DFT results

Crystal	Space group	Case	Functional	Remark	Result	expt.
Hg2NBr	P63/mmc	Se substituting for Br (6-fold site), 1 in 8	hybrid DFT (HSE06)	-	computed largest gap near E$_F$ 1.188 eV; computed highest occupied to lowest unoccupied eigenvalue gap 1.188 eV; net magnetic moment of the simulation cell (spin only) 1 μ_B; highest spin magnetic moment among all atomic sites 0.862 μ_B	-
Cs$_2$Ag$_2$TiS$_4$	P4$_2$/mcm	titanium-site zirconium, 1 in 4	DFT (r2SCAN)	-	computed largest gap near E$_F$ 1.944 eV; computed highest occupied to lowest unoccupied eigenvalue gap 1.944 eV	undoped Cs2Ag2TiS4 (P42/mcm): band gap = 2.44 eV (optical absorption)
RbTlI$_2$	R-3m	thallium-site cadmium, 1 in 7	DFT (PBEsol)	-	computed largest gap near E$_F$ 1.742 eV; computed highest occupied to lowest unoccupied eigenvalue gap 0.253 eV	-
Rb$_2$Cu$_2$TiTe$_4$	C222	copper-site manganese (site 2 of 2), 1 in 8	hybrid DFT (HSE06)	doubtful	computed largest gap near E$_F$ 0.540 eV	-
GeP	-	sheet	r²SCAN+D3(BJ)-ATM	-	computed largest gap near E$_F$ 1.712 eV; computed highest occupied to lowest unoccupied eigenvalue gap 1.712 eV	-
Ge$_2$As$_2$Te$_5$	P-3m1	-	HISS	-	computed largest gap near E$_F$ 0.579 eV; computed highest occupied to lowest unoccupied eigenvalue gap 0.579 eV	-
ordered Cs$_{0.5}$Rb$_{0.5}$Au	Fm-3m	-	DFT (PBEsol)	-	computed largest gap near E$_F$ 0.419 eV; computed highest occupied to lowest unoccupied eigenvalue gap 0.419 eV	-
Na2AgP	Cmcm	Pb substituting for Na, 1 in 16	r²SCAN+rVV10	-	computed largest gap near E$_F$ 0.479 eV; computed highest occupied to lowest unoccupied eigenvalue gap 0.000 eV	-
Tl$_2$Pb$_2$Se$_3$	P-1	thallium-site mercury, 1 in 8	hybrid DFT (HSE06)	-	computed largest gap near E$_F$ 0.339 eV; computed highest occupied to lowest unoccupied eigenvalue gap 0.000 eV	-
Ga$_6$AlP$_2$As$_5$	Cm	-	hybrid DFT (HSE06)	-	computed largest gap near E$_F$ 1.840 eV; computed highest occupied to lowest unoccupied eigenvalue gap 1.840 eV	-
TiS2	-	Zr substituting for Ti in a sheet, 1 in 12	hybrid DFT (HSE06)	-	computed largest gap near E$_F$ 0.619 eV; computed highest occupied to lowest unoccupied eigenvalue gap 0.619 eV	-
Ca5VO6	C2/m	S substituting for O (site 1 of 2), 1 in 24	hybrid DFT (HSE06)	not the ground state	computed largest gap near E$_F$ 2.744 eV; computed highest occupied to lowest unoccupied eigenvalue gap 2.744 eV; net magnetic moment of the simulation cell (spin only) 12 μ_B; highest spin magnetic moment among all atomic sites 2.475 μ_B	-
Ga3Al3P4Sb2	Cm	Ge substituting for Al (site 1 of 3), 1 in 9	hybrid DFT (HSE06)	-	computed largest gap near E$_F$ 0.917 eV; computed highest occupied to lowest unoccupied eigenvalue gap 0.000 eV	-
NaHCN$_2$	Pbcm	-	HISS	-	computed largest gap near E$_F$ 6.137 eV; computed highest occupied to lowest unoccupied eigenvalue gap 6.137 eV	-
Mg2Cd3STe4	Cm	Be substituting for Mg, 1 in 6	DD-PBE0	-	computed largest gap near E$_F$ 1.722 eV; computed highest occupied to lowest unoccupied eigenvalue gap 1.722 eV	-
Sc4N2Se3	C2/m	As substituting for N, 1 in 6	hybrid DFT (HSE06)	-	computed largest gap near E$_F$ 1.645 eV; computed highest occupied to lowest unoccupied eigenvalue gap 1.645 eV	-
ZrTeS$_4$	Pmn2$_1$	sulfur-site arsenic (site 1 of 4), 1 in 16	HSE06+D3(BJ)	-	computed largest gap near E$_F$ 1.163 eV; computed highest occupied to lowest unoccupied eigenvalue gap 0.000 eV	-
ordered Mg$_{0.375}$Zn$_{0.625}$O	R3m	-	hybrid DFT (HSE06)	-	computed largest gap near E$_F$ 2.842 eV; computed highest occupied to lowest unoccupied eigenvalue gap 2.842 eV	-
Mg2Si2P3As	C2	S substituting for P (site 1 of 2), 6.67% S	hybrid DFT (HSE06)	-	computed largest gap near E$_F$ 1.920 eV; computed highest occupied to lowest unoccupied eigenvalue gap 0.000 eV	-
SrSn$_2$Te$_3$	C2/m	tellurium-site phosphorus (site 1 of 2), 1 in 15	hybrid DFT (HSE06)	-	computed largest gap near E$_F$ 1.022 eV; computed highest occupied to lowest unoccupied eigenvalue gap 0.000 eV	-
Sc$_2$InAl$_3$N$_6$	P-3m1	-	hybrid DFT (HSE06)	-	computed largest gap near E$_F$ 2.383 eV; computed highest occupied to lowest unoccupied eigenvalue gap 2.383 eV	-
In2STe2	Cm	neutral In vacancy, 35-atom cell	DD-r²SCANH	doubtful: the cell, or its vacuum, may be too small for this result	computed largest gap near E$_F$ 1.215 eV; computed highest occupied to lowest unoccupied eigenvalue gap 0.805 eV	-
scheelite-type BaMoO$_4$	-	molybdenum-site gadolinium, 1 in 4	PBEsol+SOC	-	computed largest gap near E$_F$ 2.418 eV; computed highest occupied to lowest unoccupied eigenvalue gap 0.122 eV	undoped BaMoO4 (scheelite, I41/a): optical gap = 4.5 eV (powder, ball-milled 5 h at 500 rpm, crystallite size 24 nm, UV-Vis absorption)
Ge$_2$N$_2$O	Cmc2$_1$	germanium-site indium, 1 in 16	DFT (r2SCAN)	-	computed largest gap near E$_F$ 2.899 eV; computed highest occupied to lowest unoccupied eigenvalue gap 0.000 eV	-
chalcopyrite CuGaS2	I-42d	Ti substituting for Ga, 25% Ti	hybrid DFT (HSE06)	-	computed largest gap near E$_F$ 1.585 eV; computed highest occupied to lowest unoccupied eigenvalue gap 1.585 eV; net magnetic moment of the simulation cell (spin only) 1 μ_B; highest spin magnetic moment among all atomic sites 0.830 μ_B	undoped CuGaS2 (I-42d): band gap = 2.43 eV
Cd$_4$Hg$_2$Se$_3$Te$_3$	P3m1	-	SCAN0	-	computed largest gap near E$_F$ 1.072 eV; computed highest occupied to lowest unoccupied eigenvalue gap 1.072 eV	-
TlSe-type In$_{0.5}$Ga$_{0.5}$Te	-	indium-site rhodium, 1 in 8	LC-ωPBE	doubtful: the cell isn't fully relaxed	computed largest gap near E$_F$ 4.234 eV; computed highest occupied to lowest unoccupied eigenvalue gap 4.234 eV; net magnetic moment of the simulation cell (spin only) 2 μ_B; highest spin magnetic moment among all atomic sites 1.877 μ_B	-
YH2Cl	P6/mmm	-	HSEsol	-	computed largest gap near E$_F$ 0.989 eV; computed highest occupied to lowest unoccupied eigenvalue gap 0.989 eV	-
matlockite-type BaFI	P4/nmm	-	HSEsol	-	computed largest gap near E$_F$ 4.963 eV; computed highest occupied to lowest unoccupied eigenvalue gap 4.963 eV	-
KLaTi2O6	Amm2	H substituting for O (site 3 of 3), 1 in 24	hybrid DFT (HSE06)	doubtful: the run may have ended in a false, metastable or unconverged electronic or spin state	computed largest gap near E$_F$ 3.166 eV; computed highest occupied to lowest unoccupied eigenvalue gap 0.000 eV	-
In$_4$GaAl$_2$As$_7$	Cm	-	r²SCAN+D3(BJ)-ATM	-	computed largest gap near E$_F$ 0.837 eV; computed highest occupied to lowest unoccupied eigenvalue gap 0.837 eV	-
Al8PAs5Sb2	Cm	-	DFT (LDA)	-	computed largest gap near E$_F$ 0.957 eV; computed highest occupied to lowest unoccupied eigenvalue gap 0.957 eV	-